DFT results

In3Ga9Te2SeS9 (space group P31m) | PBE+D3(BJ) | mean atomic volume 24 Å³ per atom
WN (space group P63mc), neutral W vacancy, 36-atom cell, W-rich | GGA-PBEsol | ΔEf 2.3 eV
NaLiC2 (space group Imm2) | GGA-PBE | mean atomic volume 16 Å³ per atom
FeNi2 (space group I4/mmm), (110) surface, 5.3 Å film | GGA-PBE | magnetization M 1.4 μB per atom
Ti2SiGe (space group Pmmm) | PET-OMat-S (machine-learned potential) | mean atomic volume 15 Å³ per atom
Sn3GeS4, 2D sheet | MACE-MPA-0 (machine-learned potential) | alloy formation energy referenced to the corresponding GeS and SnS sheets -5.890 meV/atom
In3GaPSb3 (space group Amm2) | MACE-MPA-0 (machine-learned potential) | mean atomic volume 32 Å³ per atom
InBP2 (space group R3m), (11-20) surface, 3.6 Å film | GGA-PBEsol | electron affinity (EA) 4.2 eV
YPb3(111) surface (space group Pm-3m), 17.0-Å-thick slab | PET-OMat-S (machine-learned potential) | γ_surf 0.3 J m⁻²
WMoS2Se2 (space group Cm), 2D sheet, 3-layer-thick film | r2SCAN+D3(BJ) (remark: doubtful) | electron affinity (EA) 3.7 eV
spinel FeCr2S4 (space group Fd-3m), neutral S interstitial, 28-atom cell, from the pure elements | r2SCAN meta-GGA | ΔEf 2.0 eV
3R-MoSe2 (space group R3m), sheet, 3 layers | rev-vdW-DF2 (remark: doubtful) | electron affinity (EA) 4.2 eV
WSSe (space group R3m), sheet, 1 layer | PBE+D3(BJ) | cleavage energy 0.6 J m⁻²
bcc Nb | GGA-PBEsol | mean atomic volume 17 Å³ per atom [observed: volume 18.07 Å³/atom (diffraction)]
Ruddlesden-Popper Ba2SnO4 (space group I4/mmm), (001) surface, 6.6 Å film | GGA-PBE | calculated bandgap energy 2.4 eV
Sb2SeTe2 (space group R3m), 2D sheet, 1-layer slab | HSE06@PBE (remark: doubtful) | ionization energy 5.5 eV